DFT results

Formula	Space group	Theory	Mean atomic volume [Å³ per atom]	experimental value
Br4Cs2I2Pd	Imm2	HSEsol	35.8	Br4Cs2I2Pd (I4/mmm): volume 36.38 Å³/atom (diffraction)
Ti3NbSb2	Immm	DFT (PBE)	19.2	-
La$_2$Ni$_2$I	P$\bar{6}$m2	DFT (r2SCAN)	26.1	-
AgF3	R-3c	hybrid DFT (HSE06)	15.2	-
Na2MnBr2Cl2	Cmmm	DFT (r2SCAN)	25.8	-
Nb$_5$Ir$_3$	P6$_3$/mcm	DFT (r2SCAN)	17.2	-
dicobalt nitride	Pnnm	DFT (r2SCAN)	9.2	volume 9.52 Å³/atom (diffraction)
Cs$_4$TaS$_4$Cl	Pmc2$_1$	DFT (r2SCAN)	41.7	-